Calculated properties

formula & space group & system & functional & remark & volume per atom [Å³ per atom] & lab value \\
\hline
orthorhombic lead tungsten oxide (PbWO$_4$) & Cmcm & - & MS-B86bl & - & 14.5 & PbWO4 (I41/a): volume = 14.91 Å³/atom (1 K, diffraction) \\
ZrTiGe & P-62m & - & TPSS & - & 17.8 & - \\
ZrSeTe & C2/m & -1.6% uniaxial strain along [100] & rVV10 & - & 28.7 & - \\
orthorhombic vanadium iron boride VFeB$_2$ & Amm2 & under 10 GPa & PET-OMat-S (machine-learned potential) & - & 8.3 & - \\
NaClF & I4/mmm & - & DFT-LDA & - & 15.8 & - \\
cubic Au-In compound Au$_2$In & Fd$\bar{3}$m & - & r²SCAN+rVV10 & - & 19.9 & - \\
hexagonal scandium iridium boride ScIr$_3$B$_2$ & P6/mmm & - & r²SCAN+SOC & - & 12.8 & - \\
tetragonal rubidium sodium telluride RbNaTe & P4/nmm & - & DFT (PBEsol) & - & 36.5 & - \\
orthorhombic ordered KBeAs$_{0.25}$P$_{0.75}$ & Imm2 & - & DFT-LDA & - & 20.1 & - \\
trigonal ordered In$_{0.5}$Ga$_{0.25}$Al$_{0.25}$P & P3m1 & under 8 GPa & GFN1-xTB (tight binding) & - & 21.9 & - \\
MgScTi & P4/nmm & - & r2SCAN meta-GGA & - & 21.1 & - \\
ZrMoSe2Te2 & P-6m2 & - & r²SCAN+rVV10 & - & 25.1 & - \\
monoclinic calcium manganese arsenide CaMn$_2$As$_2$ & P2$_1$/m & - & r2SCAN meta-GGA & doubtful & 20.4 & - \\
rhombohedral niobium tungsten sulfide Nb$_3$WS$_8$ & R3m & - & rVV10 & - & 19.6 & - \\
tetragonal Zr-Cd-Ag compound Zr$_4$CdAg & P4/mmm & - & DFT (PBEsol) & - & 20.9 & - \\
cubic Ti-W compound TiW & Fd$\bar{3}$m & - & r2SCAN meta-GGA & - & 16.0 & - \\